According to HSE06, Nb2C (space group P-3m1) (under biaxial strain of +1.6% in the (10-10) plane) has an average DOS within approximately ±0.2 eV of the Fermi level of 0.212 states/eV per atom, an average electron speed at the Fermi level of 3.809 10⁵ m/s, an E_strained − E_unstrained of 8.401 meV/atom and a mean in-plane normal stress in the tension-positive convention of 6.721 GPa. When Cu3SbS4 (I-42m) is measured, the formation enthalpy is -248 kJ/mol (powder, 298 K, EMF). According to r2SCAN, Cu3SbS4 (space group P-43m) has a formation energy per atom of -0.33 eV/atom. At the MACE-MPA-0 (machine-learned potential) level, D022 VAl3 (under biaxial strain of -0.5% in the (110) plane) shows an E_strained − E_unstrained of 0.731 meV/atom and a mean in-plane normal stress in the tension-positive convention of -1.658 GPa. At the PBEsol level, Ni2CuIn4 (space group I4/mmm) shows a stiffness matrix element C44 of 55.61 GPa, a ν_H of 0.317, a longitudinal wave speed c_L in a polycrystal of 4.323 km/s, a transverse wave speed c_T in a polycrystalline solid of 2.238 km/s and a θ_D^el of 289.2 K. According to PET-MAD-S 1.6 (machine-learned potential), TiMoGeC3 (space group P3m1) (+0.8% biaxial strain in the (0001) plane) has an E_strained − E_unstrained of 1.283 meV/atom and a mean in-plane normal stress in the tension-positive convention of 1.847 GPa. According to r2SCAN, CrB-type YSi (-3% strain applied along the [010] axis) has a longest center-to-vertex distance in the Y coordination polyhedron of 3.094 Å and a mean lateral strain ε_lat of 0.445 %. At the r2SCAN+D4 level, Ga4BAs5 (space group R3m) shows a formation energy per atom of -0.25 eV/atom. According to AM05, BaAuPb3 (space group I4mm) has a frequency of the lowest Γ-point optical mode (negative values denote imaginary frequencies) of 29.29 1/cm. According to Stillinger-Weber (force field), Zn5HgS2Te4 (space group P3m1) has a stiffness matrix element C44 of 22.30 GPa, a ν_H of 0.359, a longitudinal wave speed c_L in a polycrystal of 4.265 km/s, a transverse wave speed c_T in a polycrystalline solid of 2.000 km/s and a θ_D^el of 226.4 K. According to r2SCAN, InAlPAs (space group P2221) has a theoretical E_gap of 1.62 eV. At the HSE06 level, In5N2P2As (space group R3m) (+1.6% biaxial strain in the (0001) plane) shows an average DOS within approximately ±0.2 eV of the Fermi level of 0.055 states/eV per atom, an E_strained − E_unstrained of 5.004 meV/atom and a mean in-plane normal stress in the tension-positive convention of 2.259 GPa. At the PBEsol level, Sc2InGa2N5 (space group C2/m) shows a K_0 of 201 GPa. At the PBEsol level, ZrTaAlC (space group P-3m1) shows a transverse wave speed c_T in a polycrystalline solid of 3.667 km/s and a θ_D^el of 484.6 K. According to evGW@r2SCAN, Mg3ZnO4 (space group Cmmm) has a theoretical E_gap of 6.94 eV. According to PET-OMAD-S (machine-learned potential), BaPdCuGa (space group R3m) (under biaxial strain of +1.5% in the (0001) plane) has a volume of 23.1 Å3/atom. Experimentally, Nb (Im-3m) has a band gap of 0 eV (a metal, no gap). At the PBEsol+DMFT level, Nb shows a theoretical E_gap of 0.00 eV. According to PET-OMat-S (machine-learned potential), YPd2CuGa2 (space group P-3m1) has a modulus of rigidity (Hill average) of 13.93 GPa, a Young's modulus (Voigt–Reuss–Hill average) of 39.92 GPa, a stiffness matrix element C11 of 170.0 GPa, a stiffness matrix element C12 of 100.2 GPa, a stiffness matrix element C13 of 75.69 GPa and a stiffness matrix element C33 of 100.9 GPa. According to r2SCAN, Ta3V2W (space group Cmmm) (in the Ta3Nb2W lattice) (remark: without LO-TO splitting) has a highest-frequency Γ mode without LO–TO splitting of 217 1/cm. According to LDA, Mn3Ga2Al (space group Cmmm) (+4.5% shear deformation between [010] and [001]) has a total magnetic moment per atom of 1.20 μB per atom. According to r2SCAN, LaAlIn2O6 (space group R-3) (remark: doubtful) has a hole effective mass (harmonic mean over directions) of 1.951 m_0. At the LAK level, LiFeF6 (space group R-3) (remark: doubtful) shows a CBM effective mass of 5.23 m_0. At the LDA level, RbBe2F5 (space group C2) (+2.25% shear deformation between [001] and [010]) shows a theoretical E_gap of 6.90 eV. At the rev-vdW-DF2 level, 2H-WTe2 (space group P63/mmc) (-1% uniaxial strain along [0001]) shows an E_strained − E_unstrained of 0.424 meV/atom and a σ (uniaxial, tension positive) of -0.499 GPa. At the PBEsol level, ZnTiO3 (space group P-1) (ε_biax = +2% in the (001) plane, all other strains zero) shows a frequency of the lowest Γ-point optical mode (negative values denote imaginary frequencies) of 50.50 1/cm, an average high-frequency dielectric constant of 3.999 and a directionally averaged long-wavelength refractive index of 2.000. According to LDA, NbMoN (space group P4/nmm) (under biaxial strain of +2% in the (001) plane) has an average DOS within approximately ±0.2 eV of the Fermi level of 0.349 states/eV per atom, an E_strained − E_unstrained of 19.83 meV/atom and a mean in-plane normal stress in the tension-positive convention of 12.64 GPa. According to PET-OMat-S (machine-learned potential), Pd2Si3 (space group P63/mmc) (+1.2% strain applied along the [0001] axis) has an E_strained − E_unstrained of 1.096 meV/atom and a σ (uniaxial, tension positive) of 1.790 GPa. According to r2SCAN, PbB2HfSe6 (space group R-3) has an average high-frequency dielectric constant of 8.943 and a directionally averaged long-wavelength refractive index of 2.990. At the r2SCAN level, Cs2NaP (space group P63/mmc) shows a volume of 39.3 Å3/atom. According to PBEsol+D3(BJ), Mg4CdZnO6 (space group P2/m) has a volume of 9.9 Å3/atom. According to WC, C49 TiSi2 (space group Cmcm) (under biaxial strain of -1% in the (100) plane) has an average DOS within approximately ±0.2 eV of the Fermi level of 0.268 states/eV per atom. At the MACE-MPA-0 (machine-learned potential) level, ScZrP (space group P4/nmm) (remark: without LO-TO splitting) shows a highest-frequency Γ mode without LO–TO splitting of 302 1/cm. At the PBEsol level, GdCuO2 (space group P63/mmc) (-2% biaxial strain in the (0001) plane) shows an ε_zz (z normal to the (0001) plane) of 1.433 %.